Simulation summary

Calculations on SrCoO6Br (P312) (+0.5% strain applied along the [0001] axis) with r2SCAN yield a lattice parameter a of 4.870 Å, a lattice parameter c of 5.468 Å, a crystal density of 4.768 g/cm3, a mean nearest-neighbour (NN) spacing of 1.900 Å, a shortest O nearest-neighbour distance of 1.818 Å and a longest center-to-vertex distance in the O coordination polyhedron of 1.872 Å.
With r2SCAN+D3(BJ), we obtain for CH5NO2 (Pc) (remark: doubtful) a lattice parameter a of 3.613 Å. Experimentally, it has a = 3.775, b = 4.674, c = 9.095 Å (single crystal, 200 K, single-crystal X-ray diffraction, on the paper's own axes).
Calculations on CaMg2Sb2 (P-3m1) with r2SCAN yield a lattice parameter a of 4.662 Å, a lattice parameter c of 7.577 Å, a crystal density of 3.868 g/cm3, a mean nearest-neighbour (NN) spacing of 2.933 Å, a shortest Ca nearest-neighbour distance of 3.276 Å and a longest center-to-vertex distance in the Ca coordination polyhedron of 3.276 Å. Experiment gives it a = 4.66, c = 7.58 Å (diffraction) and a density of 3.95 g/cm³ (Al2CaSi2 type, direct density measurement).
With r2SCAN, we obtain for Mg2ZnC3N6 (C2/m) a lattice parameter a of 5.635 Å, a lattice parameter b of 9.759 Å, a lattice parameter c of 5.058 Å, a crystal density of 3.008 g/cm3, a mean nearest-neighbour (NN) spacing of 1.465 Å and a lattice angle β of the conventional cell of 111.7 degrees.